Simulation summary

Ag₂Zn₃SiO₆ (space group P31m) by HSE06 hybrid DFT → volume per atom 12.8 Å3/atom
CsBaPtAu (space group Pmmn) by r2SCAN meta-GGA → volume per atom 34.0 Å3/atom
Li₆TlPb₈Cl₂₄ (space group C2) by HSEsol → volume per atom 27.3 Å3/atom
MgPH (space group P4/nmm) by r2SCAN meta-GGA → volume per atom 18.7 Å3/atom
Pd₅ZnAl₅ (space group P3m1) by r2SCAN meta-GGA → volume per atom 14.9 Å3/atom
RbMo2O6 (space group Cmmm) by r2SCAN meta-GGA → volume per atom 14.5 Å3/atom
Mg2Zn5O7 (space group I4/mmm) by HSE06 hybrid DFT → volume per atom 9.6 Å3/atom
Cd2OS (space group I-42d) by r2SCAN meta-GGA → volume per atom 20.3 Å3/atom
ZnInGa₂As₃Te (space group Pc) by r²SCAN+rVV10 → volume per atom 25.2 Å3/atom
La₆Si₂O₃N₆ (space group P-1) by r²SCAN+rVV10 → volume per atom 15.1 Å3/atom
Tl₄MgTe₃ (space group I4/mcm) by r²SCAN+rVV10 → volume per atom 30.4 Å3/atom
Ta₂O₅ (space group P6/mmm) by HSE06 hybrid DFT → volume per atom 20.6 Å3/atom [lab value: Ta2O5 (Pmmm): volume = 12.73 Å³/atom (diffraction)]
RbCu3Te2 (space group P-3m1) by r2SCAN meta-GGA → volume per atom 31.7 Å3/atom
Sr12IrTa7O32 (space group P1) by HSE06 hybrid DFT → volume per atom 15.3 Å3/atom
Ca2ZnHfO5 (space group Pnma) by r2SCAN meta-GGA → volume per atom 13.3 Å3/atom
Hf₃Os₂AgBi (space group P4/nmm) by r2SCAN meta-GGA → volume per atom 20.2 Å3/atom
Sr₂HfGeO₆ (space group I4₁/amd) by GGA-PBEsol → volume per atom 12.4 Å3/atom
LuVO₃ (space group Pnma) by r2SCAN meta-GGA → volume per atom 10.9 Å3/atom
Y₂NiSi₃ (space group Fmmm) by r2SCAN meta-GGA → volume per atom 18.5 Å3/atom
FeSi15H14 (space group P1) by r2SCAN meta-GGA → volume per atom 13.3 Å3/atom
RbMoSbO₆ (space group Ima2) by r2SCAN meta-GGA → volume per atom 15.3 Å3/atom
Pt4Cu2ZnAl (space group P4/mmm) by r2SCAN meta-GGA → volume per atom 13.8 Å3/atom
MgTi3C2N2 (space group R-3m) by r2SCAN meta-GGA → volume per atom 10.0 Å3/atom
Li2CdGeSe4 (space group I-42m) by r²SCAN+rVV10 → volume per atom 24.1 Å3/atom